Simulation summary

PBEsol predicts that LaRh2O6 (P-31m) (+1.2% biaxial strain in the (10-10) plane) has a volume per atom of 13.3 Å³ per atom.
B1WC gives monoclinic C₂H₇NS (Cc, #9) a theoretical E_g (direct) of 4.954 eV.
PET-OMat-S (machine-learned potential) gives ZrNi2P2 (I4/mmm) a formation energy of -0.88 eV atom⁻¹.
PBEsol predicts that tetragonal As₂Cu₂GeHf₂Si (P4̄m2, #115) has a D(E) averaged from about 0.2 eV below to about 0.2 eV above E_F of 0.163 states/eV per atom, a G_VRH of 80.38 GPa, an E_Hill of 202.0 GPa, a C11 of 251.4 GPa, a C12 of 93.09 GPa and a C13 of 93.35 GPa.
PBEsol+U predicts that tetragonal FeLaO₃ (P4/mbm, #127) has a magnetization M of 1.00 μB per atom. As measured, FeLaO3 (orthorhombic perovskite, Pnma) has a saturation moment per atom of 0.0088 μB (single crystal, in a saturating field, weak ferromagnetic moment of canted antiferromagnet).
MACE-MPA-0 (machine-learned potential) gives In2ZnSiO4 (C2/m) a lowest optical-branch frequency at the BZ center (negative for an imaginary mode) of 15.83 cm⁻¹.
PBEsol predicts that trigonal Al₃Cu₃S₅Se (P31m, #157) has a volume per atom of 16.6 Å³ per atom.
N12 predicts that orthorhombic B₄Mo (Immm, #71) has a D(E) averaged from about 0.2 eV below to about 0.2 eV above E_F of 0.075 states/eV per atom.
Stillinger-Weber (force field) predicts that Zn7HgSe7Te (P3m1) (+2% uniaxial strain along [0001]) has a total energy per atom referenced to zero strain of 2.368 meV/atom and a uniaxial stress σ (positive in tension) of 1.602 GPa.
HSE06 gives cubic GaLi₂Rh (F4̄3m, #216) (-1.2% biaxial strain in the (001) plane) a theoretical electronic band gap of 0.00 eV.
HSE06 predicts that orthorhombic B₂CoPd (Pmc2₁, #26) (remark: doubtful: it includes the strain energy of another functional's geometry) has a formation energy of 0.03 eV atom⁻¹.
PBEsol+SOC gives AlB2-type B₂Cr (P6/mmm, #191) a magnetization M of 0.22 μB per atom.
r2SCAN+rVV10 gives rhombohedral Re₂SSeTe₂ (R3m, #160) a compression modulus of 48 GPa.
r2SCAN gives V6C3P (R3) a D(E) averaged from about 0.2 eV below to about 0.2 eV above E_F of 0.681 states/eV per atom.
WC gives cubic CoRu₇ (Fm3̄m, #225) a D(E) averaged from about 0.2 eV below to about 0.2 eV above E_F of 1.069 states/eV per atom.
HSE06 gives tetragonal AsIn₂P (P4/mmm, #123) a theoretical electronic band gap of 0.00 eV.
HSE06 gives orthorhombic O₃Sc₂ (Pbca, #61) (+2.4% biaxial strain in the (100) plane) a unit-cell parameter a of 5.230 Å, a b of 5.684 Å, a cell length c of 15.83 Å, a ρ of 3.892 g/cm^3, an avg. NN distance r_NN of 2.060 Å and a minimum first-shell distance around O of 2.052 Å. In the lab, unstrained O3Sc2 (body-centred cubic, Ia-3) shows a density of 3.864 g/cm³.
PBEsol gives tetragonal AgC₂Rb (P4₂/mmc, #131) (on the lattice of CsAgC2) an absorption edge at α = 10 μm⁻¹ of 2.973 eV, a reflectivity at 589 nm of 11.94 %, a RI at 589 nm of 2.056, a 589 nm extinction coefficient of 0.000, a RI at 193 nm of 1.560 and a 193 nm extinction coefficient of 0.688.
MACE-MPA-0 (machine-learned potential) gives monoclinic CrMoV₈ (C2/m, #12) a volume per atom of 13.4 Å³ per atom.
MS1 gives orthorhombic Fe₅NiPt₄ (Pmmm, #47) a magnetization M of 1.71 μB per atom.
HSE06 predicts that orthorhombic CaCdMg₂Se₄ (Fmmm, #69) (on the lattice of CaMg2MnSe4) has a theoretical electronic band gap of 2.07 eV.
PBEsol predicts that D019 Mn₃Sn has a compression modulus of 172 GPa. When Mn3Sn (P63/mmc) is measured, the bulk modulus is 64.5 GPa (hexagonal kagome, antiferromagnetic, single crystal, 300 K, resonant ultrasound spectroscopy).
HSE06+D3 predicts that tetragonal In₂MgSe₄ (I4̄, #82) has a theoretical electronic band gap of 2.36 eV.
r2SCAN predicts that tetragonal N₂YZr (P4/mmm, #123) has a D(E) averaged from about 0.2 eV below to about 0.2 eV above E_F of 0.223 states/eV per atom, a mean Fermi speed of 8.991 10⁵ m/s, a G_VRH of 154.1 GPa, an E_Hill of 372.8 GPa, a C11 of 407.4 GPa and a C12 of 136.0 GPa.